Computed values

antifluorite Na2Se by PET-OMAD-S (machine-learned potential) → VRH shear modulus G 13.85 GPa, modulus of elasticity (Hill average) 34.69 GPa, elastic constant C11 42.26 GPa, elastic constant C12 13.82 GPa, elastic constant C44 13.62 GPa, maximum zone-centre vibrational frequency of the computational cell 217.7 cm-1
monoclinic BaSr5SSe3Te2 in Cm, no. 8, -2.4% strain along [100], no Poisson relaxation by HSE (remark: without LO-TO splitting) → highest-frequency Γ mode without LO–TO splitting 191 cm-1
cubic Ir4Sn3Pb5 in P-43m, no. 215 by HSE → calculated electronic band gap 0.00 eV
hexagonal BaHSI in P63mc, no. 186 by LDA → atomic volume 30.8 Å^3/atom
ZnSc2In in Pmmm by GGA-PBEsol → density of states N(E) averaged over approximately E_F ± 0.2 eV 0.743 states/eV per atom, average band velocity magnitude at E_F 2.791 10⁵ m/s, VRH shear modulus G 42.04 GPa, modulus of elasticity (Hill average) 107.1 GPa, direction-averaged ω_p 3.083 eV, intraband plasma energy for polarisation parallel to the basal plane 3.227 eV
trigonal Pt2Zn2Si in P-3m1, no. 164 by SevenNet-0 (machine-learned potential) → lowest zone-centre optic mode frequency (negative when imaginary) 86.46 cm-1
ZnY2ScN in P4/mmm by r²SCAN → unit-cell parameter a 4.798 Å, unit cell dimension c 4.358 Å, volumetric mass density 5.002 g/cc, avg. NN distance r_NN 2.479 Å, average nearest-neighbor distance around Zn (CN = 12) 3.291 Å
rhombohedral K3AuSe2 in R-3c, no. 167 by r²SCAN → unit-cell parameter a 8.922 Å, unit cell dimension c 18.21 Å, volumetric mass density 3.747 g/cc, avg. NN distance r_NN 2.873 Å, nearest-neighbor distance averaged over Se atoms 2.434 Å [experimental value: a = 8.903, c = 18.09 Å (diffraction)]
orthorhombic CoPd3Si8 in Cmmm, no. 65, constrained to the CoNi3Si8 lattice by SOGGA → density of states N(E) averaged over approximately E_F ± 0.4 eV 0.134 states/eV per atom
hexagonal Ti5CN4 in P-6m2, no. 187 by LDA → density of states N(E) averaged over approximately E_F ± 0.2 eV 0.926 states/eV per atom, largest on-site spin moment 0.000 μ_B
orthorhombic Ag2PbSeTe2 in Cmc21, no. 36 by r²SCAN+D3(BJ) → calculated electronic band gap 0.00 eV
hexagonal HfSi2 in P6422, no. 181 by SCAN+rVV10 → density of states N(E) averaged over approximately E_F ± 0.2 eV 0.333 states/eV per atom
Sc2InAl in P4/mmm by MS-B86bl → density of states N(E) averaged over approximately E_F ± 0.4 eV 0.784 states/eV per atom
hexagonal BaPdTe in P-6m2, no. 187 by vdW-DF3-opt1 → density of states N(E) averaged over approximately E_F ± 0.2 eV 0.069 states/eV per atom
orthorhombic ZnV2O6 in Amm2, no. 38 by HSE → calculated minimum direct band gap 3.314 eV [experimental value: ZnV2O6 (C2/m): smallest direct gap 2.6 eV (powder, diffuse reflectance)]
orthorhombic ScGa3InN5 in Imm2, no. 44 by HSE (remark: doubtful: the cell and its end members may not have kept one structure) → enthalpy of mixing ΔH_mix from the Immm end members Sc4InN5 and Ga4InN5 26.04 meV/atom
monoclinic ordered Cs0.75Rb1.25Se in Pm, no. 6 by HISS+SOC → calculated minimum direct band gap 2.859 eV, hole eff. mass (directional harmonic avg.) 2.189 m_0
tetragonal VHfCN in I-4m2, no. 119 by r²SCAN+SOC → formation energy per atom -1.11 eV/atom
hexagonal HfBe2 in P6/mmm, no. 191 by HSE (remark: without LO-TO splitting) → highest-frequency Γ mode without LO–TO splitting 618 cm-1
orthorhombic IrAuIn2 in Pmmm, no. 47 by BLYP (remark: doubtful: it includes the strain energy of another functional's geometry) → formation energy per atom 0.13 eV/atom
Li5TlO4 in P2/m by LDA (remark: doubtful) → hole eff. mass (directional harmonic avg.) 1.394 m_0
tetragonal Au4Si in I-42m, no. 121, [110] axis strained uniaxially by -1.5% by GGA-PBEsol → density of states N(E) averaged over approximately E_F ± 0.2 eV 0.126 states/eV per atom, energy relative to the unstrained structure 0.414 meV/atom, uniaxial stress (tension positive) -0.584 GPa
orthorhombic BaAuInGa2 in Imm2, no. 44, constrained to the BaZnInGa2 lattice by HSE → calculated electronic band gap 0.00 eV
tetragonal Hf2TiSb in P4/mmm, no. 123 by HSE12s → calculated electronic band gap 0.00 eV
trigonal WVS3Te in P3m1, no. 156 by rVV10 → net spin moment 0.14 μB/atom
rhombohedral CsBrF2 in R-3m, no. 166 by vdW-DF-cx → elastic constant C13 13.55 GPa, elastic constant C33 45.69 GPa, elastic constant C44 12.96 GPa, Poisson's ratio ν_H in the Hill approximation 0.263, polycrystalline P-wave velocity 2.796 km s⁻¹, S-wave velocity of the polycrystalline material 1.586 km s⁻¹
trigonal InGa3PSb3 in P3m1, no. 156, [0001] axis strained uniaxially by -1% by PET-OMat-S (machine-learned potential) → energy relative to the unstrained structure 0.812 meV/atom, uniaxial stress (tension positive) -0.857 GPa
monoclinic Mg3Zn3GeO8 in C2/m, no. 12 by r²SCAN+D3(BJ)-ATM → atomic volume 10.0 Å^3/atom
trigonal Hf3ZrGa2C2 in P3m1, no. 156 by GGA-PBEsol → formation energy per atom -0.81 eV/atom
monoclinic In3AlN3As in Cm, no. 8, constrained to the In3AlN3P lattice by PET-OMat-S (machine-learned potential) (remark: without LO-TO splitting) → highest-frequency Γ mode without LO–TO splitting 634 cm-1
Sc3C2 in R-3c by GGA-PBEsol → elastic constant C33 239.2 GPa, elastic constant C44 73.03 GPa, Poisson's ratio ν_H in the Hill approximation 0.289, polycrystalline P-wave velocity 7.890 km s⁻¹, S-wave velocity of the polycrystalline material 4.301 km s⁻¹, elastic Debye temperature θ_D 580.9 K
cubic MgZrCuAg in F-43m, no. 216 by HISS+SOC → calculated electronic band gap 0.00 eV